trogtalite (CoSe2) by r2SCAN (remark: without LO-TO splitting) -> highest zone-center phonon 241 cm⁻¹
In5RhLa [P4/mmm, No. 123] by r2SCAN (remark: without LO-TO splitting) -> highest zone-center phonon 179 cm⁻¹
LaCo2As2 [I4/mmm] by r2SCAN (remark: without LO-TO splitting) -> highest zone-center phonon 272 cm⁻¹
Ca5Al2Si3O14 [C2/c] by r2SCAN (remark: without LO-TO splitting) -> highest zone-center phonon 1139 cm⁻¹
PdTe2 [P-3m1, No. 164] by r2SCAN+rVV10 (remark: without LO-TO splitting) -> highest zone-center phonon 181 cm⁻¹
CaN2H4 [P21/c, No. 14] by r2SCAN (remark: without LO-TO splitting) -> highest zone-center phonon 3489 cm⁻¹
CrMgF4 [C2/c, No. 15] by r2SCAN+U (remark: without LO-TO splitting) -> highest zone-center phonon 521 cm⁻¹
CrSbF4 [Pmn21, No. 31] by r2SCAN+U (remark: without LO-TO splitting) -> highest zone-center phonon 566 cm⁻¹
MoCa3N3 [Cmcm, No. 63] by r2SCAN (remark: without LO-TO splitting) -> highest zone-center phonon 779 cm⁻¹
RbYbBr3 [Pnma] by r2SCAN+rVV10 (remark: without LO-TO splitting) -> highest zone-center phonon 165 cm⁻¹
Ag3YP2S8 [C2/c, No. 15] by r2SCAN (remark: without LO-TO splitting) -> highest zone-center phonon 576 cm⁻¹
MgCuAgF6 [P-31c, No. 163] by r2SCAN (remark: without LO-TO splitting) -> highest zone-center phonon 473 cm⁻¹
Ag3AsS4 [P-43n] by r2SCAN (remark: has imaginary modes; without LO-TO splitting) -> highest zone-center phonon 398 cm⁻¹
YScV2O8 [I-4m2] by r2SCAN (remark: without LO-TO splitting) -> highest zone-center phonon 941 cm⁻¹
CsAsF6 [R-3] by r2SCAN (remark: without LO-TO splitting) -> highest zone-center phonon 674 cm⁻¹
MoCaO4 [C2/m, No. 12] by r2SCAN (remark: has imaginary modes; without LO-TO splitting) -> highest zone-center phonon 969 cm⁻¹; vs experiment: MoCaO4 (I41/a): highest zone-centre phonon = 877 cm⁻¹ (Raman spectroscopy)
NaHg2O2I [P6222] by r2SCAN (remark: without LO-TO splitting) -> highest zone-center phonon 593 cm⁻¹
NaC4N3 [P-1, No. 2] by r2SCAN (remark: without LO-TO splitting) -> highest zone-center phonon 2303 cm⁻¹
Pt4PdS8 [R-3m, No. 166] by r2SCAN (remark: without LO-TO splitting) -> highest zone-center phonon 345 cm⁻¹
Ca2AgRh3O8 [R3m] by r2SCAN (remark: without LO-TO splitting) -> highest zone-center phonon 615 cm⁻¹
Na5NbO5 [C2/c] by r2SCAN (remark: without LO-TO splitting) -> highest zone-center phonon 742 cm⁻¹
GaIn3Sb4 [P-43m, No. 215] by r2SCAN+rVV10 (remark: without LO-TO splitting) -> highest zone-center phonon 198 cm⁻¹
Nb2Rb4Si8O23 [P-1, No. 2] by r2SCAN (remark: without LO-TO splitting) -> highest zone-center phonon 1165 cm⁻¹
Cr4InMnSe8 [F-43m, No. 216] by r2SCAN (remark: without LO-TO splitting) -> highest zone-center phonon 264 cm⁻¹
Sn2Mn2Ba [I4/mmm, No. 139] by r2SCAN (remark: without LO-TO splitting) -> highest zone-center phonon 189 cm⁻¹
Bi2CoHf6 [P-62m, No. 189] by r2SCAN (remark: without LO-TO splitting) -> highest zone-center phonon 199 cm⁻¹
CsSnSe2S [P-1] by r2SCAN+rVV10 (remark: without LO-TO splitting) -> highest zone-center phonon 352 cm⁻¹
HfBa4As4 [P42/nmc, No. 137] by r2SCAN+rVV10 (remark: without LO-TO splitting) -> highest zone-center phonon 228 cm⁻¹
PdRb2F4 [P4/mmm, No. 123] by r2SCAN (remark: without LO-TO splitting) -> highest zone-center phonon 516 cm⁻¹
ZnZr5Sb3 [P63/mcm, No. 193] by r2SCAN (remark: without LO-TO splitting) -> highest zone-center phonon 260 cm⁻¹
PdAgF3 [P21/m, No. 11] by r2SCAN (remark: without LO-TO splitting) -> highest zone-center phonon 513 cm⁻¹
Cd2CaP2 [P-3m1, No. 164] by r2SCAN (remark: without LO-TO splitting) -> highest zone-center phonon 256 cm⁻¹